Simulation summary

[HSE06+BSE] NaInH4 [Cmcm]: binding energy E_bind of the lowest momentum-direct exciton = 0.803 eV, lowest bright exciton energy = 4.825 eV, RI at 589 nm (incl. excitons) = 2.014
[HSE06+BSE] SrPbSn2O6 [R3], -0.8% uniaxial strain along [0001]: binding energy E_bind of the lowest momentum-direct exciton = 0.470 eV, lowest bright exciton energy = 3.374 eV, RI at 589 nm (incl. excitons) = 2.239
[HSE06+BSE] NaBHfO4 [I-4]: binding energy E_bind of the lowest momentum-direct exciton = 0.936 eV, RI at 589 nm (incl. excitons) = 1.743
[HSE06+BSE] Li2LaAlO4 [I-42m], +1.6% biaxial strain in the (110) plane (remark: doubtful): binding energy E_bind of the lowest momentum-direct exciton = 0.980 eV, lowest bright exciton energy = 5.785 eV, RI at 589 nm (incl. excitons) = 1.965
[HSE06+BSE] MgHfO3 (magnesium hafnate) [R3c]: binding energy E_bind of the lowest momentum-direct exciton = 0.815 eV, lowest bright exciton energy = 6.171 eV, RI at 589 nm (incl. excitons) = 2.051
[HSE06+BSE] low-temperature orthorhombic sodium cyanide [Pmmn]: binding energy E_bind of the lowest momentum-direct exciton = 2.940 eV, lowest bright exciton energy = 4.127 eV, RI at 589 nm (incl. excitons) = 1.651; vs observed: NaCN (Fm-3m): refractive index 1.452 (at 589 nm, 298 K)
[HSE06+BSE] CsO3Cl [R3m], on the lattice of CsO3Br: binding energy E_bind of the lowest momentum-direct exciton = 3.111 eV, lowest bright exciton energy = 4.921 eV, RI at 589 nm (incl. excitons) = 1.649; vs observed: unstrained CsO3Cl (R3m): refractive index 1.587 (powder, at 589 nm, in the basal plane, grain immersion in white light)
[HSE06+BSE] Ca2TeCl2 [P-3m1]: binding energy E_bind of the lowest momentum-direct exciton = 0.495 eV, lowest bright exciton energy = 3.631 eV, RI at 589 nm (incl. excitons) = 2.339
[HSE06+BSE] SbOF [P21]: binding energy E_bind of the lowest momentum-direct exciton = 0.422 eV, lowest bright exciton energy = 3.776 eV, RI at 589 nm (incl. excitons) = 2.217
[HSE06+BSE] Li2SrSiO4 (lithium strontium orthosilicate) [I-42m]: binding energy E_bind of the lowest momentum-direct exciton = 0.872 eV, lowest bright exciton energy = 6.516 eV, RI at 589 nm (incl. excitons) = 1.802
[HSE06+BSE] Tl2AsPF8 [C2]: binding energy E_bind of the lowest momentum-direct exciton = 1.061 eV, lowest bright exciton energy = 4.184 eV, RI at 589 nm (incl. excitons) = 1.833
[HSE06+BSE] SrN3Br [P21/m], on the lattice of SrN3Cl: binding energy E_bind of the lowest momentum-direct exciton = 1.814 eV, RI at 589 nm (incl. excitons) = 2.041
[G0W0+BSE] MgGeF6 (magnesium hexafluorogermanate) [Fm-3m]: binding energy E_bind of the lowest momentum-direct exciton = 2.651 eV, lowest bright exciton energy = 9.432 eV, RI at 589 nm (incl. excitons) = 1.354
[HSE06+BSE] MgHe2TiF6 [Fm-3m]: binding energy E_bind of the lowest momentum-direct exciton = 3.503 eV, lowest bright exciton energy = 4.730 eV, RI at 589 nm (incl. excitons) = 1.575
[HSE06+BSE] AgTaCl6 [R-3], -0.75% biaxial strain in the (0001) plane: binding energy E_bind of the lowest momentum-direct exciton = 0.828 eV, lowest bright exciton energy = 2.709 eV
[HSE06+BSE] BaMnZnF6 [P312]: binding energy E_bind of the lowest momentum-direct exciton = 1.698 eV, RI at 589 nm (incl. excitons) = 1.476
[HSE06+BSE] wurtzite beryllium monosulfide, -0.75% biaxial strain in the (11-20) plane: binding energy E_bind of the lowest momentum-direct exciton = 0.371 eV, RI at 589 nm (incl. excitons) = 2.492
[G0W0+BSE] Sr2PbO4 (strontium orthoplumbate) [P21/m], at 4 GPa: binding energy E_bind of the lowest momentum-direct exciton = 0.774 eV, lowest bright exciton energy = 2.549 eV
[HSE06+BSE] SrBO3 [P1], on the lattice of BaBO3: binding energy E_bind of the lowest momentum-direct exciton = 3.693 eV, lowest bright exciton energy = 4.698 eV
[HSE06+BSE] r-boron nitride, -3% uniaxial strain along [11-20]: binding energy E_bind of the lowest momentum-direct exciton = 0.808 eV, lowest bright exciton energy = 5.265 eV, RI at 589 nm (incl. excitons) = 2.193; vs observed: unstrained BN (hexagonal, P63/mmc): exciton binding energy 130 meV; unstrained BN (zincblende, F-43m): refractive index 2.117 (visible range)
[HSE06+BSE] MgLa2TiO6 [R-3] (remark: doubtful): binding energy E_bind of the lowest momentum-direct exciton = 0.724 eV, lowest bright exciton energy = 4.416 eV, RI at 589 nm (incl. excitons) = 2.277
[HSE06+BSE] Li2CdI4 [Cmmm] (remark: doubtful: the k-points may have missed a band edge, or a crossing of bands): binding energy E_bind of the lowest momentum-direct exciton = 0.430 eV
[HSE06+BSE] LaPO3 [R3m] (remark: doubtful): binding energy E_bind of the lowest momentum-direct exciton = 0.743 eV, lowest bright exciton energy = 4.133 eV, RI at 589 nm (incl. excitons) = 2.122
[HSE06+BSE] H3S2 [P1], at 1.5 GPa: binding energy E_bind of the lowest momentum-direct exciton = 1.611 eV, lowest bright exciton energy = 4.163 eV, RI at 589 nm (incl. excitons) = 2.101